The Hf_Co defect in face-centered cubic Co (doped with 3.7% hafnium) was studied in r2SCAN meta-GGA, where its lattice constant a equals 3.550 Å, its mean distance from the doped site to its 12 nearest neighbours equals 2.584 Å and its change in volume per atom equals 3.082 %. The Li_Cd defect in CdAs2 (space group I4_122) (1/8 substitution) was studied in r2SCAN meta-GGA, where its lattice constant a equals 8.036 Å, its lattice constant c equals 4.692 Å, its mean distance from the doped site to its 4 nearest neighbours equals 2.678 Å and its change in volume per atom equals -0.706 %. The Ni_Ir defect in Pt3Ir (space group Pm-3m) (1/8 substitution) was studied in r2SCAN meta-GGA, where its lattice constant a equals 3.907 Å, its mean distance from the doped site to its 12 nearest neighbours equals 2.749 Å and its change in volume per atom equals -0.618 %. Ta3B2As (space group P63/mmc) was studied in r2SCAN meta-GGA, where its lattice constant a equals 3.348 Å and its lattice constant c equals 17.11 Å. Within r2SCAN meta-GGA, W4HfO12 (space group I4/mmm) is found to have a lattice constant a of 7.606 Å and a lattice constant c of 7.282 Å. Within r2SCAN meta-GGA, the Pb_Ge defect in Heusler Co2FeGe (doped with 25% lead) is found to have a lattice constant a of 5.801 Å, a mean distance from the doped site to its 8 nearest neighbours of 2.601 Å and a change in volume per atom of 5.312 %. As measured, SrNbO3 (Pnma) has a = 5.689, b = 8.068, c = 5.694 Å (diffraction, on the paper's own axes). SrNbO3 (space group Pnma) was studied in r2SCAN meta-GGA, where its lattice constant a equals 5.692 Å, its lattice constant b equals 8.068 Å, its lattice constant c equals 5.697 Å, its density equals 5.801 g/cm³, its mean distance to the nearest neighbour equals 2.151 Å and its shortest distance between two atoms equals 2.026 Å. Within r2SCAN meta-GGA, Ag4Au3 (space group C2/m) is found to have a lattice constant a of 13.93 Å, a lattice constant b of 2.825 Å, a lattice constant c of 7.081 Å, a density of 13.63 g/cm³, a mean distance to the nearest neighbour of 2.778 Å and a β of the conventional cell of 116.7 °.